How well do first-principles methods describe NbFe6Ge6 (P6/mmm)?

Lattice constant c
- calculated, DFT (PBEsol): 7.934 Å
- calculated, DFT (PBE): 8.088 Å
- lab: 8.013 Å (powder, neutron diffraction)
- lab: 8.019 Å (300 K, powder neutron diffraction)
- lab: 8.047 Å (powder X-ray diffraction)

Lattice constant a
- calculated, DFT (PBE): 5.024 Å
- calculated, DFT (PBEsol): 4.918 Å
- lab: 5.01 Å (diffraction)
- lab: 5.032 Å (powder X-ray diffraction)

Volume
- calculated, PET-OMat-S (machine-learned potential): 13.54 Å³/atom
- calculated, r2SCAN meta-GGA: 13.61 Å³/atom
- calculated, MACE-MPA-0 (machine-learned potential): 13.65 Å³/atom
- calculated, SevenNet-0 (machine-learned potential): 13.63 Å³/atom
- calculated, DFT (PBE): 13.62 Å³/atom
- calculated, DFT (PBEsol): 12.78 Å³/atom
- lab: 13.40 Å³/atom (diffraction)